{"compound": "hexagonal chromium disilicide", "method": "GW (G0W0@PBE)", "calculated energy band gap [eV]": 0.45, "observed": "band gap 0.35 eV (C40, thermal gap, resistivity and Hall effect)"}
{"compound": "LiInPCl", "space_group": "R3m", "system": "at 4 GPa", "method": "CHGNet 0.3.0+D3(BJ) (machine-learned potential)", "average volume per atom [Å3/atom]": 18.7}
{"compound": "layered perovskite KLaO4Ti", "system": "at 2.5 GPa", "method": "GGA-PBEsol", "change in cell volume [%]": -2.276}
{"compound": "Ag2AuCl3", "space_group": "P-3m1", "system": "on the lattice of Ag2AuBr3", "method": "HSE03", "calculated energy band gap [eV]": 1.28}
{"compound": "HfSiO4", "space_group": "P-421m", "method": "GLLB-SC", "conduction-band effective mass [m_0]": 2.42}
{"compound": "rhombohedral CdN2Zr", "space_group": "R-3m, #166", "method": "revTPSS", "hole effective mass (harmonic mean over directions) [m_0]": 0.610}
{"compound": "hexagonal-diamond Ge", "space_group": "P63/mmc", "method": "GGA-PBEsol", "remark": "without LO-TO splitting", "top zone-centre optical mode [cm-1]": 286, "observed": "highest zone-centre phonon 299 cm⁻¹ (4-layer polytype, powder, Raman)"}
{"compound": "Pb2CuN2", "space_group": "I4/mmm", "method": "GGA-PBEsol", "average volume per atom [Å3/atom]": 16.5}
{"compound": "cubic La2O3", "space_group": "Ia-3", "method": "MACE-MPA-0 (machine-learned potential)", "average volume per atom [Å3/atom]": 18.5, "observed": "volume 18.62 Å³/atom (diffraction)"}
{"compound": "orthorhombic hafnium germanate (HfGeO4)", "space_group": "Cmmm, #65", "system": "+3% biaxial strain in the (001) plane", "method": "SevenNet-l3i5 (machine-learned potential)", "strain energy E_s [meV/atom]": 20.59, "half-trace of the in-plane stress tensor (compression negative) [GPa]": 9.273}
{"compound": "AgAl", "space_group": "R-3m", "method": "PBEsol+SOC", "near-Fermi-level density of states (DOS, window half-width ≈ 0.2 eV) [states/eV per atom]": 0.345, "mean Fermi speed [10⁵ m/s]": 9.145}
{"compound": "orthorhombic GaInSe2", "space_group": "I222, #23", "system": "on the lattice of InGaTe2", "method": "GGA-PBE", "calculated energy band gap [eV]": 0.26}